Crystal & Symmetry & Case & experimental value & Theory & Remark & Result \\
\hline
Hf$_3$TaSe$_7$Te & No. 156 & -3% [0001] uniaxial strain & - & rVV10 & - & volume 25 Å³ per atom \\
Cu$_2$WO$_4$ & No. 227 & - & - & DFT-PBEsol & - & lowest optical phonon at the zone centre (negative if imaginary) 14.18 cm⁻¹ \\
PbZnTe$_2$ & No. 156 & - & - & PBE+D3 & - & lowest optical phonon at the zone centre (negative if imaginary) -31.61 cm⁻¹ \\
In$_2$GaAlS$_6$ & No. 187 & - & - & DFT-PBE & - & computed smallest direct gap 0.437 eV \\
NbTi$_3$Si$_4$ & No. 47 & ε$_{biax}$ = -2.4% in the (001) plane & - & PET-OMat-S (machine-learned potential) & - & volume 15 Å³ per atom \\
CoNiSi4 & P4/mmm & +2% uniaxial strain along [001], other dimensions held & - & PET-OMat-S (machine-learned potential) & - & energy relative to the unstrained cell 2.951 meV/atom; uniaxial stress, positive in tension 3.552 GPa \\
GeSb$_2$Se$_4$ & - & 2D sheet & - & HSE06@PBE & doubtful & ionization potential 5.1 eV \\
HfGeSi$_2$O$_8$ & No. 119 & ε$_{biax}$ = -1.6% in the (001) plane & - & MACE-MPA-0+D3(BJ) (machine-learned potential) & - & energy relative to the unstrained cell 6.998 meV/atom; mean in-plane stress, positive in tension -7.169 GPa \\
VPtNi & Pmmm & +3% biaxial strain in the (001) plane, other dimensions held & - & DFT-PBEsol & - & mean distance to the nearest neighbour 2.566 Å; shortest distance from Ni to its first shell of neighbours 2.465 Å; longest distance from Ni to its first shell of neighbours 2.752 Å \\
Na$_2$ZnPbO$_4$ & No. 20 & - & - & MACE-MPA-0+D3(BJ) (machine-learned potential) & without LO-TO splitting & top optical phonon 586 cm⁻¹ \\
Sn$_2$ScIn & No. 225 & - & - & DFT-PBEsol & doubtful & mean Fermi velocity 5.156 10⁵ m/s \\
Fe3Co4Ni2Si3 & P-3m1 & - & - & DFT (LDA) & - & net moment 1.1 μB per atom \\
MoAg & No. 123 & ε$_{biax}$ = +2.4% in the (001) plane & - & PET-OMat-S (machine-learned potential) & - & energy relative to the unstrained cell 15.42 meV/atom; mean in-plane stress, positive in tension 6.084 GPa \\
ordered Ta$_{0.75}$Nb$_{0.25}$C & No. 221 & - & - & r2SCAN+D3(BJ)+SOC & - & bulk modulus 340 GPa \\
ZrTi$_3$Si$_3$Ge & No. 6 & - & - & DFT-PBE & - & density of states within about 0.2 eV of the Fermi level 0.363 states/eV per atom \\
LiCaAlF$_6$ (LiCAF) & - & ε$_{biax}$ = +1.5% in the (0001) plane & unstrained LiCaAlF6 (P-31c): volume = 11.63 Å³/atom (diffraction) & DFT-PBEsol & - & volume 12 Å³ per atom \\
TaNO & No. 12 & +0.75% [010] uniaxial strain & unstrained TaNO (C2/m): volume = 13.51 Å³/atom (diffraction) & DFT-PBEsol & - & volume 13 Å³ per atom \\
ordered Si$_{1.5}$Ge$_{1.5}$N$_4$ & No. 6 & ε$_{biax}$ = +2.25% in the (010) plane & - & HSE06@PBE & - & computed band gap 4.1 eV \\
Fe$_5$CuO$_8$ & No. 166 & - & - & DFT-PBE & not the ground state & density 5.186 g/cm³; mean distance to the nearest neighbour 1.951 Å; lattice constant a 5.954 Å; lattice constant c 14.73 Å; mean distance from the Cu site to its 6 nearest neighbours 2.084 Å \\
Ga4TeSe3 & P3m1 & - & - & GW (G0W0@PBE) & - & computed smallest direct gap 1.264 eV \\
Pb$_2$SnTiO$_6$ & No. 225 & - & - & LDA+U & without LO-TO splitting & top optical phonon 824 cm⁻¹ \\
CeMg2Si2-type BaPd$_2$As$_2$ & - & - & - & DFT-r2SCAN & - & volume 22 Å³ per atom \\
WMo3Se3Te5 & Pm & -3% biaxial strain in the (001) plane & - & DFT-PBE & - & density of states within about 0.4 eV of the Fermi level 0.309 states/eV per atom \\
CaBrCl & No. 10 & - & - & DFT-PBE & - & hole mass (harmonic mean over directions) 2.123 m_e \\